As measured, LaGaO3 (Pnma) has a volume of 11.78 Å³/atom (diffraction). Calculations on orthorhombic LaGaO3 with MACE-MPA-0 (machine-learned potential) yield a cell volume per atom of 12.2 A^3/atom.
Calculations on BaCuSn (C2/m, no. 12) with r2SCAN yield a cell volume per atom of 29.9 A^3/atom.
Calculations on neutral sulfur on the selenium site (SSe) in Pb7S5Se2 (I4/mmm, no. 139) (28-atom supercell, referenced to the pure elements) with LDA yield a formation energy E_f of -0.21 eV.
Calculations on Co2PdSi2(100) surface (P4/mbm, no. 127) (9.9 Å thin film) with WC (remark: doubtful: it includes the strain energy of another functional's geometry) yield a surface formation energy of 2.44 J/m².
With PBEsol, we obtain for Au2AlGaGe2Se8 (C2, no. 5) a harmonic mean of the directional hole effective masses of 0.196 m0 and a mixing energy relative to AuGaGeSe4 and AuAlGeSe4 in the I-4 structure of 0.033 meV atom⁻¹.
With PBEsol, we obtain for YScIrZn (F-43m, no. 216) an electronic DOS in a window of about ±0.2 eV centered on the Fermi energy of 0.551 states/eV per atom, a mean carrier speed at the Fermi energy of 5.388 10⁵ m/s, a Hill shear modulus of 33.62 GPa, a Young's modulus (Voigt–Reuss–Hill average) of 91.84 GPa, a C11 of 157.5 GPa and a C12 of 92.50 GPa.
Calculations on neutral hafnium on the gold site (HfAu) in HfPd2Au (P4/mmm, no. 123) (32 atoms per supercell) with PBEsol yield an electronic DOS in a window of about ±0.4 eV centered on the Fermi energy of 0.424 states/eV per atom.
Calculations on a neutral indium vacancy defect (VIn) in Sc4InBiN2 (P-6m2, no. 187) (32-atom supercell, referenced to the pure elements) with r2SCAN yield a formation energy E_f of 2.30 eV.
With HSE06, we obtain for Ta4ReMo2Ir (Pmmm, no. 47) a bulk modulus B of 277 GPa.
With r²SCAN+rVV10+SOC, we obtain for the (100) surface of YPd2Au8 (C2/m) (14.4 Å film) (remark: doubtful: it includes the strain energy of another functional's geometry) a surface formation energy of 1.55 J/m².
Calculations on Ti2ZnN(10-10) surface (P6_3/mmc, no. 194) (10.3 Å thin film) with r2SCAN yield an electronic DOS in a window of about ±0.2 eV centered on the Fermi energy of 0.612 states/eV per atom.
With PBEsol, we obtain for bromine replacing oxygen (BrO) in cubic Sc2O3 (Ia-3, no. 206) (1 in every 24 substituted) a substitution energy of 6.29 eV.
With MACE-MPA-0 (machine-learned potential), we obtain for La2Rh2Au (Cmmm, no. 65) a Hill shear modulus of 21.88 GPa, a Young's modulus (Voigt–Reuss–Hill average) of 59.99 GPa, a ν_VRH of 0.371, an isotropic aggregate V_P of 3.326 km s⁻¹, a polycrystalline transverse sound velocity of 1.507 km s⁻¹ and a Debye characteristic temperature from elastic data of 176.7 K.
Calculations on KOsOBr4 (C2/m, no. 12) with LDA yield a net spin moment of 0.05 Bohr magnetons per atom.
With HSE06, we obtain for Na6MgSn2(001) surface (C2/m, no. 12) (9.2 Å thin film) a calculated direct gap E_g,dir of 0.301 eV.
Calculations on PdCuAsO (P4/nmm, no. 129) with MACE-MPA-0 (machine-learned potential) yield a bulk modulus B of 53 GPa.
Calculations on Sc5ZrP6 (C2/m, no. 12) with vdW-DF-cx yield an electronic DOS in a window of about ±0.4 eV centered on the Fermi energy of 0.202 states/eV per atom.
Calculations on gallium replacing silicon (GaSi) (site 1 of 2) in NbTi2Si2C5 (P3m1, no. 156) (1 in every 8 substituted) with PBEsol yield a substitution energy of 0.99 eV.
With r2SCAN, we obtain for cadmium replacing lutetium (CdLu) in YLu2TaO7 (Cmcm, no. 63) (1 in every 8 substituted) a net μ_spin per cell of 1 μ_B and a max. atomic spin moment m_s of 0.512 μ_B.
Calculations on the (0001) surface of TiMo4 (R-3m) (9.1 Å film) with HLE17 yield a calculated energy band gap of 0.00 eV.
Calculations on Y2RhNiAl(100) surface (Imm2, no. 44) (6.2 Å thin film) with HSE06 yield a calculated energy band gap of 0.00 eV.
Calculations on Au2ZnAt4(101) surface (I-42m, no. 121) (11.4 Å thin film) with HSE06 yield an ionisation energy of 5.69 eV.
Calculations on rubidium replacing barium (RbBa) in BaPtZn (P6_3/mmc, no. 194) (1 in every 8 substituted) with r2SCAN yield a substitution energy of 1.52 eV.
With r²SCAN+D3(BJ)-ATM, we obtain for neutral boron at an interstitial site (B_i) in LaY2InO (P4/mmm, no. 123) (30-atom supercell, referenced to the pure elements) a formation energy E_f of 0.35 eV.